First-principles data

Calculations on BaNO2Ta (Imma) with HSE06 hybrid DFT yield a mean atomic volume of 13.7 Å³ per atom.
Calculations on LiTl2TiCl6 (R-3) with GGA-PBEsol yield a mean atomic volume of 23.3 Å³ per atom.
With PET-OMat-S (machine-learned potential), we obtain for Cl3Rb (P-1) a mean atomic volume of 43.2 Å³ per atom.
With r²SCAN+rVV10, we obtain for AuNiY (P21/c) a mean atomic volume of 18.4 Å³ per atom.
With r²SCAN+D3(BJ), we obtain for Fe2NiTe2 (Ibam) a mean atomic volume of 20.1 Å³ per atom.
Calculations on CSi (P42/mnm) with GFN1-xTB (tight binding) yield a mean atomic volume of 11.9 Å³ per atom. Experimentally, CSi (R3m) has a volume of 10.36 Å³/atom (diffraction).
Calculations on HgTe2Zn (P3m1) with HSE06 hybrid DFT yield a mean atomic volume of 32.0 Å³ per atom.
With PET-OMat-S (machine-learned potential), we obtain for PtRh3 (P63/mmc) a mean atomic volume of 14.5 Å³ per atom.
With r²SCAN+rVV10, we obtain for FeS2Tl (C2/m) (remark: not the ground state; doubtful) a mean atomic volume of 21.2 Å³ per atom. In the lab, it shows a volume of 23.69 Å³/atom (diffraction).
With r2SCAN meta-GGA, we obtain for KRbSn2O3 (R-3m) a mean atomic volume of 22.3 Å³ per atom.
Calculations on Ba4NiPt7P12 (P-1) with GGA-PBEsol yield a mean atomic volume of 21.9 Å³ per atom.
With PET-OMat-S (machine-learned potential), we obtain for BaCu2Al (P63/mmc) a mean atomic volume of 23.1 Å³ per atom.
With GGA-PBEsol, we obtain for Al2CuGaHf3Rh2 (Amm2) a mean atomic volume of 16.2 Å³ per atom.
With GGA-PBEsol, we obtain for Al6BiGa2P6Sb (Cm) a mean atomic volume of 22.6 Å³ per atom.
Calculations on In5Rh2Zn (P42/m) with r2SCAN meta-GGA yield a mean atomic volume of 21.5 Å³ per atom.
With PET-OMAD-S (machine-learned potential), we obtain for Mo8NbW3 (Cmmm) a mean atomic volume of 15.6 Å³ per atom.
With r2SCAN meta-GGA, we obtain for Fe3Ga3HfIrRh2Ti2 (Cm) a mean atomic volume of 13.5 Å³ per atom.
With r2SCAN meta-GGA, we obtain for AsNa4PRb2 (Pmm2) a mean atomic volume of 30.9 Å³ per atom.
With HSE06+D3(BJ), we obtain for Li2IrBr6 (P-31m) a mean atomic volume of 24.0 Å³ per atom.
Calculations on Hg2S4SeZn3 (I-4m2) with PET-OMat-S (machine-learned potential) yield a mean atomic volume of 23.4 Å³ per atom.
With EAM (force field), we obtain for Co5CuPt6 (Cmmm) a mean atomic volume of 12.9 Å³ per atom.
Calculations on Hf5Rh4Cu (P4/mmm) with GGA-PBEsol yield a mean atomic volume of 16.8 Å³ per atom.
Calculations on F6HgNaRb2 (I4/m) with PET-MAD-S 1.6 (machine-learned potential) yield a mean atomic volume of 16.9 Å³ per atom.
With PET-MAD-S 1.6 (machine-learned potential), we obtain for AuBaMgSi2 (F222) a mean atomic volume of 22.0 Å³ per atom.